DFT (PBE) predicts that SnGeSi4O12 (space group C2) has a harmonic average of the effective mass of holes over crystal directions of 2.992 m0 and an energy relative to the composition-weighted average of GeSi₂O₆ and SnSi₂O₆ in their C2 forms of 3.957 meV atom⁻¹. DFT (PBEsol) gives the neutral point defect Alᵢ in AlAs₃In₂ (space group I4̄m2, no. 119) (30-atom cell) (remark: doubtful) a total spin magnetic moment of the cell of 0.400 μB and a maximum site-projected spin moment of 0.010 μB. PBE+D3(BJ) gives the point defect Se_S (next to 1 Mo and 2 Ta) in MoS₄Ta (space group Pmmn, no. 59) (1 in 16) a ΔE_sub of 0.58 eV. rev-vdW-DF2 predicts that a sheet of α-germanium monoselenide (space group Pnma, no. 62) (1 layer) has an average nearest-neighbour interatomic distance of 2.542 Å, a height difference Δz between the highest and lowest atoms of 2.589 Å, a unit cell dimension a of 3.958 Å and a b-axis lattice constant of 4.242 Å. DFT (PBEsol) predicts that a (001) film of FeCo2 (about 8 Å thick ({0001} on the underlying hexagonal axes), with Ru for the outermost Fe) has an electronic DOS in a window of about ±0.2 eV centered on the Fermi energy of 1.136 states/eV per atom, a spin polarisation of the electronic states near the Fermi level of 0.36 % and a maximum site-projected spin moment of 2.215 μB. PET-MAD-S 1.6 (machine-learned potential) gives the neutral point defect Zr_Hf (next to 3 C and 3 N) in C₂Hf₂NZr (space group P3m1, no. 156) (under +2.4% of biaxial strain in the (0001) plane, 24-atom cell, from the pure elements) a formation enthalpy of 0.01 eV. HSE06@PBE gives a sheet of WMoS4 (under +1% of biaxial strain in its plane) an ionisation energy of 6.02 eV. r2SCAN meta-GGA predicts that TaRu2Al (space group P4/mmm) has an electronic DOS in a window of about ±0.2 eV centered on the Fermi energy of 0.208 states/eV per atom and a mean carrier speed at the Fermi energy of 5.037 10⁵ m/s. PBEsol0 gives a sheet of O₅S₃W₄ (remark: doubtful) an electron affinity of 3.41 eV. PET-MAD-S 1.6 (machine-learned potential) gives the AlIn₃N₆Sc₂ (010) surface (space group C2/m, no. 12) (14.3 Å film) a γ_surf of 2.07 J/m2. DFT (PBEsol) gives the C₆NbTa₅ (100) surface (space group C2/m, no. 12) (9.4 Å film) an electronic DOS in a window of about ±0.2 eV centered on the Fermi energy of 0.387 states/eV per atom. EAM (force field) gives CoFe (space group Amm2, no. 38) a cell volume per atom of 11.4 Å^3/atom. In experiments on CoFe (Pm-3m), the volume is 11.66 Å³/atom (diffraction). RPBE predicts that a sheet of ordered WTe₀.₇₅S₁.₂₅ (remark: doubtful: it includes the strain energy of another functional's geometry) has a formation energy of -0.44 eV atom⁻¹. PET-OMat-S (machine-learned potential) gives the (100) surface of rutile CrO2 (space group P42/mnm) (4.4 Å film) a γ_surf of 1.19 J/m2. MACE-MPA-0+D3(BJ) (machine-learned potential) predicts that HfN₆O₃Zr₅ (space group Cm, no. 8) has a Hill shear modulus of 74.72 GPa, an E_Hill of 199.8 GPa, a maximum zone-centre vibrational frequency of the computational cell of 724.6 cm^-1, an energy relative to the composition-weighted average of Hf₂N₂O and Zr₂N₂O in their Cm forms of 0.186 meV atom⁻¹, a Poisson's ratio from the Hill-averaged bulk and shear moduli of 0.337 and a polycrystalline P-wave velocity of 6.593 km/s. DFT (PBEsol) gives zinc-blende Si₀.₅Ge₀.₅ (space group F4̄3m, no. 216) a maximum zone-centre vibrational frequency of the computational cell of 409.5 cm^-1.